Calculated properties

orthorhombic LiScSiO₄ in Pnma by DFT-r2SCAN -> volume 10.7 Å³/atom; vs measured: volume 10.70 Å³/atom (diffraction)
monoclinic ScP₂O₇ in P2₁ by DFT-r2SCAN -> electron mass (at 5° from a) 4.7 m_e, electron mass (along b) 19 m_e, electron mass (at 5° from the normal to the ab plane) 40 m_e
tetragonal Ca₃InGa₂ in P4/mmm by DFT-r2SCAN -> interband ε2 (0.5 eV) 12, interband ε2 (0.75 eV) 11, interband ε2 (1 eV) 15, interband ε2 (1.25 eV) 17, interband ε2 (1.5 eV) 19, interband ε2 (2 eV) 11
orthorhombic Ba₄MgGa₃ in Pmm2 by DFT-r2SCAN -> electrons per atom (filled shells, Ba 5p) 6.0, band centre from the Fermi level (filled shells, Ba 5p) -14.27 eV, electrons per atom (filled shells, Ga 4s) 1.5, band centre from the Fermi level (filled shells, Ga 4s) -5.84 eV, electrons per atom (filled shells, Ga 4p) 3.1, band centre from the Fermi level (filled shells, Ga 4p) -1.34 eV
monoclinic RbNaScCl₅ in C2/c by r²SCAN+rVV10 -> electron density of states mass 5.1 m_e, effective density of conduction states at 300 K 2.9e+20 per cm³, distance to the next conduction band 0.07 eV, hole mass 5.3 m_e, hole density of states mass 8.3 m_e, effective density of valence states at 300 K 6e+20 per cm³
C7H14MnO12 in P-1 by r²SCAN+U+rVV10 -> electron mass (at 5° from a) 7.8 m_e, electron mass (at 9° from the normal to the ab plane) 40 m_e
orthorhombic Au₈In₂Ga in Immm by DFT-r2SCAN -> calculated band gap 0.00 eV
monoclinic Rb₂IrCl₄F₂ in C2/m by r²SCAN+rVV10 -> mean spins with what they induce (Ir) 1 μB
orthorhombic CaB₂O₄ in Pbcn by DFT-r2SCAN -> distance to the next valence band 0.00 eV
orthorhombic Bi₂CuMnS₅ in Cmc2₁ by DFT-HSE06 -> calculated least direct gap 0.19 eV
monoclinic Sc₂V₄Co₃C₃ in C2/c by DFT-r2SCAN -> field gradient Vzz (Sc) 1.63 ×10²¹ V/m², field gradient's asymmetry (Sc) 0.66, quadrupole coupling size (Sc) 8.67 MHz, highest NQR line (Sc) 1.77 MHz
trigonal PaVSiO₆ in P312 by DFT-r2SCAN -> mean Bader charge (Pa) 3.07 e, mean Bader charge (V) 1.97 e, mean Bader charge (Si) 3.32 e, mean Bader charge (O) -1.39 e